Calculations on (CS2)(S12) (R-3m) with r²SCAN+rVV10 yield a D_calc of 2.01 g/cm3, a decomposition energy (negative if stable) of 65 meV per atom and an energy of cohesion of 3.32 eV per atom.

Calculations on SnGeSiO₆ (P4₂nm, No. 102) with HSE06 yield a net spin moment of 0.00 μ_B/atom.

With a learned potential, on slabs that it relaxed and DFT didn't, we obtain for CsSc2As2 (I4/mmm) (face: (0 0 1)) an average surface energy of the equilibrium crystal shape from slabs relaxed with a machine-learned potential rather than DFT of 0.53 J/m^2, a fractional contribution of the dominant facet family to the Wulff surface area, using MLFF-relaxed rather than DFT-relaxed slabs of 42 %, a flatness of the Wulff construction from slabs optimized with a machine-learned interatomic potential and not with DFT of 2.83, a Wulff shape elongation (MLIP-relaxed slabs, no DFT relaxation) of 1, a Wulff shape sphericity (MLIP-relaxed slabs, no DFT relaxation) of 0.78 and a proportion of the equilibrium habit covered by {001} faces, based on MLP-relaxed slabs without DFT re-relaxation of 40 %.

Calculations on NiSn (P6₃/mmc, No. 194) with r2SCAN yield an rms electron velocity at the Fermi level of 8.20 10⁵ m/s, a Drude plasma frequency for E ∥ a of 7.77 eV, an ω_p,b of 7.77 eV and a ħω_p,c of 5.12 eV.

Calculations on Tl₂Th₂O₅ (C2/m, No. 12) with r2SCAN yield a computed band-gap energy of 2.03 eV.

Calculations on LiTmZrSe₄ (P4₁22, No. 91) with r2SCAN yield a rigidity modulus of 21 GPa and a modulus of elasticity in tension of 54 GPa.

With r2SCAN, we obtain for a (013) slab of NiSeS (Imma, No. 74) (treated as non-magnetic) a γ_surf of 0.53 J/m^2.

Calculations on SiSe2 (P42/nmc) with r2SCAN yield a D_calc of 4.01 g/cm3, a decomposition energy (negative if stable) of 73 meV per atom and an energy of cohesion of 3.69 eV per atom. In experiments on SiSe2 (phase not stated), the density is 3.665 g/cm³ and the cohesive energy is 3.61 eV per atom (heats of formation).

Calculations on rock-salt silver monofluoride (Fm3̄m, No. 225) with HSE06 yield a computed direct band gap of 3.05 eV. In the lab, it shows a smallest direct gap of 4.63 eV (single crystal, direct transition at zone centre).

Calculations on Ni₂Ga₃ (P3̄m1, No. 164) with RPBE yield a RPBE ΔE_ads(*H) of -0.01 eV and an OH adsorption energy (RPBE) of 0.06 eV.

Calculations on face-centered cubic zirconium with r2SCAN yield a volume per atom of 23.3 Å3/atom. As measured, Zr (Im-3m) has a volume of 23.72 Å³/atom (diffraction).

Calculations on (AsH₃)(H₂S)₇(As₄S₄)₄ (P1, No. 1) with DD-RSH-CAM with spin-orbit coupling yield a computed DD-RSH-CAM minimum direct gap minus fundamental gap of 0.00 eV.

With r²SCAN+rVV10, we obtain for VS₃ (P2₁/m, No. 11) a maximum atomic magnetic moment μ_max of 1.07 μB, a saturation magnetic polarisation J_s of 0.00 T and an energy gain of the FM state over the most stable alternative spin configuration of -36 meV per magnetic atom.

With r2SCAN, we obtain for Fe₂CoPd₃ (P4/mmm, No. 123) a rigidity modulus of 53 GPa and a modulus of elasticity in tension of 143 GPa.

Calculations on Th₂Bi (I4/mmm, No. 139) with r²SCAN+rVV10 yield an E_form of -0.51 eV per atom.

With r²SCAN+rVV10, we obtain for Na₂Ir(OH)₆ (P1̄, No. 2) a rigidity modulus of 23 GPa and a modulus of elasticity in tension of 58 GPa.

Calculations on MgBe₁₂C₅N₂ (R3̄m, No. 166) with an optimally tuned hybrid yield a computed band-gap energy of 2.68 eV.

Calculations on La2Ce2O7 (Fd-3m) with r²SCAN+rVV10 yield a bulk modulus K of 144 GPa.

With r2SCAN, we obtain for Y5Ir2O12 (C2/m) a D_calc of 6.74 g/cm3, a decomposition energy (negative if stable) of 9 meV per atom and an energy of cohesion of 6.50 eV per atom.

Calculations on B11C12N9 (P-6m2) with r2SCAN yield a net spin moment of 0.00 μ_B/atom.

With RPBE, we obtain for the (011) surface of Mn2C (Pnnm) (slab: large) an OH adsorption energy (RPBE) of -0.67 eV.

Calculations on a (131) slab of Ni₃Rh₂O₆ (C2/m, No. 12) (on: cation) with r²SCAN+U yield an adsorption energy for NH₃ bound to a cationic metal or metalloid centre of -1.67 eV.

Calculations on rhodium vanadate (P2₁, No. 4) with r²SCAN+U yield a decomposition energy (negative if stable) of -22 meV per atom.

With r²SCAN+rVV10, we obtain for radium nitrate (P1̄, No. 2) a bulk modulus K of 34 GPa.